Simulation summary

Task: estimate the DD-RSH-CAM result for Rb2InGaAs2O in Cm, #8.
Answer: calculated band gap Eg 1.83 eV

Q: What does HSE06 give for Sc3Pd2Al3Ga in P-6?
A: The calculated band gap Eg is 0.00 eV.

Task: estimate the HSE06 result for Sn7S2Se2Te3 in C2/m, #12 (uniaxial strain ∥ [100]: +3%, transverse dimensions constant).
Answer: calculated band gap Eg 0.00 eV

Task: estimate the MN12-SX result for Ir ((110) in-plane biaxial strain of -1.5%).
Answer: calculated band gap Eg 0.00 eV
Measurements on unstrained Ir (fcc, Fm-3m) find a band gap of 0 eV (a metal, no gap).

Task: estimate the HSE06 result for BaIn4Sb2 in C2/m, #12 (shear strain of +1.5% between the [001] and [010] directions).
Answer: calculated band gap Eg 0.00 eV

Q: What does HSE06 give for trirutile-type MgBi2O6 ((001) in-plane biaxial strain of +2%)?
A: The calculated band gap Eg is 0.98 eV.
When unstrained MgBi2O6 (P42/mnm) is measured, the optical gap is 1.61 eV (diffuse reflectance).

Q: What does r2SCAN0 give for K3TeO3F3 in R3, #146?
A: The calculated band gap Eg is 5.80 eV.

Task: estimate the HSE06+D3(BJ) result for C9H14Cl6N2O4 in P21, #4.
Answer: calculated band gap Eg 5.55 eV

Q: What does rVV10 give for CSe2 in P42/mnm (at 1.5 GPa)?
A: The calculated band gap Eg is 1.46 eV.

Q: What does HSE06 give for Fe2Pd2Ni5 in C2/m?
A: The calculated band gap Eg is 0.00 eV.

Q: What does GW (G0W0@r2SCAN) give for a sheet of Sn2SeTe (-1% biaxial strain in its plane)?
A: The calculated band gap Eg is 1.43 eV.

Task: estimate the HSE06 result for Cd2PbO4 in Pbam, #55.
Answer: calculated band gap Eg 1.13 eV
In experiments on Cd2PbO4 (amorphous), the optical gap is 1.8 eV.

Q: What does SCAN give for NbCo in P2/m?
A: The calculated band gap Eg is 0.00 eV.

Q: What does r2SCAN-L give for Mn3SeO8 in P2 (remark: not the ground state; doubtful: so small a gap may close between the k-points)?
A: The calculated band gap Eg is 0.02 eV.

Q: What does PBEsol+DMFT give for Mg2RhAl3 in R-3m, #166?
A: The calculated band gap Eg is 0.00 eV.

Q: What does HSE06@PBE give for scheelite-type BaWO4 in I41/a (-2.25% biaxial strain in the (001) plane, other dimensions held)?
A: The calculated band gap Eg is 6.49 eV.

Task: estimate the PBEsol+DMFT result for Co2MnGa in P4/mmm (P4/mmm order with 33% unlike pairs).
Answer: calculated band gap Eg 0.00 eV
Experiment gives Co2MnGa (Fm-3m) a band gap of 0 eV (a metal, no gap).

Q: What does MN15 give for MgNa2SnSe4 in I-4, #82?
A: The calculated band gap Eg is 3.88 eV.

Task: estimate the vdW-DF result for Si7GeSn6 in Imm2, #44.
Answer: calculated band gap Eg 0.00 eV

Q: What does HSE06 give for Cs2AgAuTe2 in P-6m2, #187?
A: The calculated band gap Eg is 0.00 eV.

Q: What does N12-SX give for LiICl2 in P63/mmc, #194 (under 1 GPa pressure)?
A: The calculated band gap Eg is 1.98 eV.

Q: What does r2SCAN give for ilmenite-type ZnTiO3 in R-3, #148 ((0001) in-plane biaxial strain of +1%)?
A: The calculated band gap Eg is 3.45 eV.
In experiments on unstrained ZnTiO3 (R-3), the band gap is 3.1 eV.

Task: estimate the HSEsol result for NaBi2TaO6 in R3, #146 (R3 ordered phase, 50% dissimilar pairs).
Answer: calculated band gap Eg 3.78 eV

Task: estimate the PBEsol result for W3In in P4/mmm.
Answer: calculated band gap Eg 0.00 eV